Calculated properties

When orthorhombic germanium(II) sulfide (Pnma) is calculated with PET-MAD-S 1.6 (machine-learned potential) (remark: doubtful: it includes the strain energy of another functional's geometry), the formation energy is -0.3 eV/atom. Measurements on GeS (Pnma) find a formation enthalpy of -69 kJ/mol (298 K). We ran MACE-MPA-0 (machine-learned potential) on PbSi3C2Ge2 (P3m1) and found that its formation energy is 0.2 eV/atom. We ran GFN1-xTB (tight binding) on a 2D slab of Mo₃ReS₈ (isotropic in-plane strain of -1%) and found that its computed bandgap is 0.0 eV. We ran DFT-PBE on rock-salt scandium(III) nitride (Fm3̄m) and found that its volume is 11 Å3/atom. When it is measured, the volume is 11.46 Å³/atom (diffraction). We ran DFT-PBEsol on gallium mononitride and found that its formation energy is -0.6 eV/atom. When GaN (P63mc) is measured, the formation enthalpy is -100 kJ/mol. We ran DFT-PBEsol on Cu2PdSn (Fm-3m) and found that its volume is 14 Å3/atom. We ran DFT-PBE on RhCuAl2 (Fm-3m) (+3.38% shear strain between [001] and [110]) and found that its mean density of states in a window of roughly ±0.2 eV centred on E_F is 0.361 states/eV per atom, its average band velocity magnitude at E_F is 8.336 10⁵ m/s and its strain energy E_s is 4.267 meV/atom. We ran DFT-PBEsol on WC-type tungsten mononitride and found that its mean density of states in a window of roughly ±0.2 eV centred on E_F is 0.496 states/eV per atom, its average band velocity magnitude at E_F is 7.238 10⁵ m/s, its polycrystalline shear modulus in the Voigt-Reuss-Hill approximation is 181.8 GPa, its isotropic Young's modulus in the Voigt–Reuss–Hill (VRH) scheme is 474.6 GPa, its stiffness matrix element C11 is 688.2 GPa and its stiffness matrix element C12 is 205.8 GPa. When WN (phase not stated) is measured, the Young's modulus is 390 GPa (single crystal). When monoclinic CoNiAl₅ (Cm) is calculated with DFT-PBEsol, the volume is 14 Å3/atom. We ran MACE-MPA-0 (machine-learned potential) on iridium (under 8 GPa pressure) and found that its volume is 14 Å3/atom. In experiments on Ir (Fm-3m) at ambient pressure, the volume is 14.15 Å³/atom (diffraction). We ran revPBE on hexagonal TlIn₂ (P6/mmm) and found that its computed bandgap is 0.0 eV. When a 2D slab of Bi₂Al₂As₃Cl₃ is calculated with DFT-r2SCAN (remark: doubtful), the conduction band minimum below the vacuum level is 4.2 eV. When hexagonal ZrTi₅ (P6̄m2) (under 10 GPa pressure) is calculated with EAM (force field), the volume is 17 Å3/atom. When tetragonal TaCo₂Ag (P4/mmm) is calculated with MS2 (remark: doubtful), the mean density of states in a window of roughly ±0.2 eV centred on E_F is 0.181 states/eV per atom. When trigonal Ga₂AlSbAs₂ (P3m1) (-1% uniaxial deformation along [112̄0]) is calculated with DFT-PBE, the strain averaged over the two transverse directions is 0.254 %. When rhombohedral BaAl₂ZrO₆ (R32) is calculated with SevenNet-0+D3(BJ) (machine-learned potential) (remark: without LO-TO splitting), the highest phonon wavenumber at q = 0 (without LO–TO splitting) is 777 cm^-1. We ran HSE06@PBE on cubic Rb₂KInF₆ (under biaxial strain of +2.4% in the (001) plane) and found that its computed bandgap is 7.4 eV. When omega-tungsten diboride (under biaxial strain of +1% in the (101̄0) plane) is calculated with PET-MAD-S 1.6 (machine-learned potential), the volume is 9 Å3/atom. In the lab, unstrained WB2 (P63/mmc) shows a volume of 8.91 Å³/atom (diffraction). We ran DFT-r2SCAN on β-trisilicon tetranitride (P6₃/m) (under 10 GPa pressure) and found that its volumetric strain is -3.599 %. When orthorhombic TlGaPAs (Pmm2) (+1% uniaxial deformation along [001]) is calculated with DFT (LDA) (remark: without LO-TO splitting), the highest phonon wavenumber at q = 0 (without LO–TO splitting) is 329 cm^-1. When TaSi3C2Ge2 (Pm) is calculated with DFT-r2SCAN, the average Ta-site bond length (3 nearest neighbors) is 2.104 Å. When tetragonal Pt₂IrIn (P4/mmm) is calculated with DFT-PBEsol, the formation energy is -0.2 eV/atom. We ran DFT-r2SCAN on tetragonal Sr₂TiRuO₆ (P4/mmm) (under biaxial strain of +2.4% in the (100) plane) and found that its net magnetization is 0.2 Bohr magnetons per atom. When delta-TiH2 (Fm-3m) is calculated with RPBE (remark: doubtful: it includes the strain energy of another functional's geometry), the formation energy is -0.4 eV/atom. In experiments on it, the formation enthalpy is -144.4 kJ/mol (powder, experimental value quoted from a compilation). We ran DFT (LDA) on Ga4N (P-43m) and found that its formation energy is 0.2 eV/atom. We ran RPBE on a 2D slab of aurous chloride (constrained to the AuBr lattice) and found that its conduction band minimum below the vacuum level is 3.2 eV. We ran MACE-MPA-0 (machine-learned potential) on cubic praseodymium monophosphide (Fm3̄m) and found that its polycrystalline shear modulus in the Voigt-Reuss-Hill approximation is 55.16 GPa, its isotropic Young's modulus in the Voigt–Reuss–Hill (VRH) scheme is 133.0 GPa, its stiffness matrix element C11 is 177.2 GPa, its stiffness matrix element C12 is 24.49 GPa and its stiffness matrix element C44 is 44.26 GPa. When cubic cobalt disilicide (Fm3̄m) (constrained to the RuSi₂ lattice) is calculated with DFT (LDA), the mean density of states in a window of roughly ±0.2 eV centred on E_F is 0.506 states/eV per atom, the average band velocity magnitude at E_F is 5.672 10⁵ m/s and the maximum local spin moment is 0.000 μ_B. When tetragonal Sr₂HfPbO₆ (P4/mmm) is calculated with DFT-PBEsol, the volume is 14 Å3/atom. We ran PBE+D3(BJ) on TaMoSe4 (P-6m2) (+3% uniaxial strain along [11-20]) and found that its length of lattice vector a is 3.357 Å, its cell length c is 12.62 Å, its density ρ is 7.850 g/cm3, its average nearest-neighbor distance is 2.553 Å, its shortest Ta–neighbor distance in the first coordination shell is 2.572 Å and its largest Ta–ligand distance in the first coordination shell is 2.597 Å. We ran PET-MAD-S 1.6 (machine-learned potential) on TaHf2Si3C6 (P3m1) and found that its volume is 13 Å3/atom. We ran DFT-PBEsol on rhombohedral ordered CdS₀.₆Se₀.₄ (R3m) and found that its formation energy is -0.6 eV/atom.